Simulation summary

compound  space group  case  experiment  method  remark  result
ordered Hf0.5Zr0.5Si2  Pmma  +0.5% (010) biaxial strain  -  PET-OMAD-S (machine-learned potential)  -  atomic volume 16.2 A^3/atom
InSi2TaO8  I-4m2  -  -  DFT (PBE)  -  crystal density 6.086 g/cm³; average distance from each atom to its closest neighbor 1.722 Å; unit cell dimension a 6.596 Å; unit-cell edge length c 6.020 Å; avg. NN distance at the In site (8 neighbors) 2.258 Å
molybdenum mononitride (MoN)  P6_3/mmc  -1% (0001) biaxial strain  -  DFT (LDA)  -  relative change in the (0001) interplanar spacing 0.573 %
HfSSe  P3m1  +1% (0001) biaxial strain  -  MACE-MPA-0+D3(BJ) (machine-learned potential)  -  atomic volume 23.1 A^3/atom
anatase-type zirconium dioxide  -  uniaxially strained by +1% along [001], zero transverse strain  unstrained ZrO2 (monoclinic, P21/c): smallest direct gap = 5.3 eV (electron energy loss spectroscopy)  DFT (LDA)  -  calculated Eg (direct) 4.084 eV
Hf5CN4  R-3m  -0.75% strain applied along the [1-100] axis  -  DFT (PBE)  -  mean lateral strain ε_lat 0.201 %
Rh5MnY3  R-3  -  -  DFT (PBE)  -  maximum local spin moment 3.740 μB
CuPF4  Cmmm  at a pressure of 8 GPa  -  DFT (PBEsol)  doubtful  unit cell dimension a 6.480 Å
Cs3BrI2  P4/mmm  -  -  DFT (LDA)  -  formation energy per atom -1.98 eV atom⁻¹
NbScSr4Se8  C2/m  -  -  PET-OMAD-S (machine-learned potential)  -  atomic volume 28.0 A^3/atom
24R-SiC  R3m  +1% biaxial strain in the (0001) plane  unstrained SiC (α, P63mc): electron mass = 0.6 m_e (averaged effective mass)  mBJ  -  effective mass of electrons 0.48 m_0
LuCsCl4  R-3m  -  -  HSE06@PBE  -  calculated Eg (direct) 6.532 eV